Computed values

Crystal, Space group, Case, Functional, Remark, Calculated energy gap [eV], experiment
SnAg, I41/amd, -, PBEsol, -, 0.0, -
In2C3N6, C2/m, -, GW (G0W0@r2SCAN), -, 2.9, -
ZnMg4O5, Immm, -, WC, -, 3.2, -
NiPtFe, I4mm, -, HSE06, doubtful: it relaxed to a cell whose proportions differ from the given one's by over 8%, 0.0, -
ScAcK2Se4, P2/m, -, HSE06, -, 2.7, -
InLiS2, P3m1, -, HSE06, -, 3.3, "InLiS2 (orthorhombic, Pna21): band gap 3.57 eV (direct)"
MgGeN2, I-42d, -3.6% (110) biaxial strain, revTPSS, -, 2.8, "MgGeN2 (Pna21): band gap 4.28 eV (film, optical transmittance)"
RbLiBr2, Immm, "+1.5% uniaxial strain along [100], other dimensions held", HSE06, -, 5.4, -
MoWSe4, Cm, 6 GPa, HSE06+D3, -, 1.1, "Mo0.5W0.5Se2 (monolayer, P63/mmc): optical gap 1.65 eV (monolayer, 12 K, photoluminescence)"
ZrHfSSe2Te, P1, -, r2SCAN+D3(BJ), doubtful: the gap is so narrow that the bands may be crossed or inverted, 0.1, -
Ga3Fe2Ti3, P-62m, -, HSEsol, -, 0.0, -
rhombohedral WS2, -, -, DD-r2SCANH, -, 1.6, optical gap 2.07 eV (3R)
VZrHf2N4, P4mm, same cell size and shape as Hf2ZrTiN4, v2-sregTM, -, 0.0, -
AuLaOS, Cmme, -, RS-DDH, -, 1.7, -
CdB2GeO6, R-3, -, mBJ, -, 5.6, -
NaBVO4, I-4, -, HSE06, -, 2.8, -